Calculated properties

Crystal, Symmetry, Case, Functional, Remark, Result, expt.
wurtzite MgTe, P63mc, under biaxial strain of -3.6% in the (0001) plane, DFT (LDA), -, volume per atom 31.6 Å3/atom, unstrained MgTe (P63mc): volume = 33.00 Å³/atom (diffraction)
rhombohedral Sb, R-3m, +1.5% biaxial strain in the (11-20) plane, DFT-PBEsol, -, strain along the (11-20) plane normal -0.950 %, -
InGaN2, P3m1, -, vdW-DF, -, lowest Γ-point phonon frequency excluding acoustic modes (imaginary reported as negative) 96.71 cm-1, -
TiNbSi2 (titanium niobium silicide), Cmmm, under biaxial strain of +2.4% in the (001) plane, DFT-PBEsol, -, longest Si bond length in the first coordination shell 2.971 angstrom; strain along the (001) plane normal -2.191 %, -
brizziite (NaO3Sb), -, under biaxial strain of -1.2% in the (0001) plane, PET-OMAD-S (machine-learned potential), -, lowest Γ-point phonon frequency excluding acoustic modes (imaginary reported as negative) 145.5 cm-1, -
Ag3Cu5O4 (silver copper oxide), Cm, -, HSE06+D3(BJ), -, computed direct band gap 1.441 eV, -
HfIr2NiSi4 (hafnium iridium nickel silicide), Pm, under biaxial strain of +0.8% in the (010) plane, DFT-PBE, -, longest Hf bond length in the first coordination shell 3.206 angstrom; strain along the (010) plane normal -0.790 %, -
intermetallic TiTaNbCo9, P4mm, "+2% (001) biaxial strain, out-of-plane dimension fixed", DFT-PBE, -, N(E) within ~0.4 eV of EF 1.269 states/eV per atom; elastic strain energy 14.10 meV atom⁻¹; half-trace of the in-plane stress tensor (compression negative) 9.463 GPa, -
Cd2SeTe, R3m, under biaxial strain of +2% in the (0001) plane, DFT-PBEsol, -, lattice parameter along the a axis 4.540 angstrom; length of lattice vector c 21.43 angstrom; mass density 5.620 g/cm3; average nearest-neighbor distance 2.698 angstrom; minimum distance from Cd to its nearest neighbors 2.640 angstrom; longest Cd bond length in the first coordination shell 2.815 angstrom, -
AlBIn2N4, I-4, -, PW91, -, E_form -0.62 eV/atom, -
PbSSeZn, P3m1, -, DFT-PBE, -, E_form -0.48 eV/atom, -
cubic BaZrO3, Pm-3m, "-2.25% biaxial strain in the (001) plane, other dimensions held", CHGNet 0.3.0+D3(BJ) (machine-learned potential), -, elastic strain energy 19.61 meV atom⁻¹; half-trace of the in-plane stress tensor (compression negative) -9.783 GPa, -
As2Ga3P, Imm2, -, BLYP, -, volume per atom 24.0 Å3/atom, -
SrCaVO4 (strontium calcium vanadium oxide), I4mm, -, DFT-PBE, doubtful: it includes the strain energy of another functional's geometry, E_form -2.77 eV/atom, -
In3Ag5S4 (indium silver sulfide), Cm, -, DFT-PBEsol, without LO-TO splitting, ω_max(Γ) 357 cm-1, -
Pb2HfZrO6 (lead hafnium zirconium oxide), P4/mmm, -, DFT-PBE, doubtful, average electron effective mass 0.26 m0, -
In2GaAlSe6 (indium gallium aluminum selenide), R3, -, PBE+D3, -, volume per atom 23.7 Å3/atom, -
Hf4Zr3N7 (hafnium zirconium nitride), R-3m, -, DFT-PBEsol, -, volume per atom 11.5 Å3/atom, -
CN2Nb2Ta, C2/m, at 12 GPa, DFT-PBE, -, longest C bond length in the first coordination shell 2.182 angstrom; volume strain εV -3.543 %, -
I2MgO2Sn, Pmm2, -, PBE+D3(BJ), -, volume per atom 22.2 Å3/atom, -
O2Si, Pccn, -, RPBE, -, computed energy gap 5.86 eV, O2Si (amorphous): band gap = 8.9 eV (approximate)
intermetallic Fe2CoPd, P4/mmm, -, DFT-r2SCAN, -, net magnetic moment μ 2.03 μB per atom, -
NaPSeTe, P3m1, at 1.5 GPa, MACE-MPA-0 (machine-learned potential), -, volume per atom 30.1 Å3/atom, -
MnBiS2Cl, C2/m, +1% biaxial strain in the (001) plane, BLYP+U, -, average electron effective mass 0.45 m0, -
C2Ge2Si3Zr, P3m1, at 15 GPa, DFT-PBE, -, N(E) within ~0.2 eV of EF 0.306 states/eV per atom, -
tau-boride B6Co21Nb2, -, -, DFT-PBE, -, lattice parameter along the a axis 10.49 angstrom, a = 10.52 Å (Cr23C6 type (tau))
Ni, -, -, DFT-PBE, -, N(E) within ~0.2 eV of EF 1.627 states/eV per atom; Fermi velocity averaged over the Fermi surface 2.898 10⁵ m/s; spin polarisation of the electronic states near the Fermi level -78.66 %; VRH shear modulus G 95.05 GPa; Hill Young's modulus EH 245.7 GPa; elastic stiffness coefficient c11 275.7 GPa, "shear modulus = 76 GPa (electroformed), Young's modulus = 200 GPa (fcc), C11 = 250.8 GPa (fcc, single crystal, 300 K)"
intermetallic Nb4Ga3Al, Pmmm, -, RPBE, -, N(E) within ~0.2 eV of EF 0.523 states/eV per atom, -
Ga8S3Se5, Cm, under biaxial strain of -3.6% in the (100) plane, SevenNet-l3i5+D3(BJ) (machine-learned potential), -, elastic strain energy 26.08 meV atom⁻¹; half-trace of the in-plane stress tensor (compression negative) -5.212 GPa, -
Al3AsSb2, P3m1, -, PET-MAD-S 1.6+D3(BJ) (machine-learned potential), -, volume per atom 26.9 Å3/atom, -
ReMoO6, P4/mmm, +2.4% biaxial strain in the (001) plane, DFT-PBEsol, -, volume per atom 14.1 Å3/atom, -
intermetallic InSn3, Fm-3m, under uniaxial strain of +0.8% in the [111] direction, MACE-MPA-0 (machine-learned potential), -, volume per atom 27.5 Å3/atom, -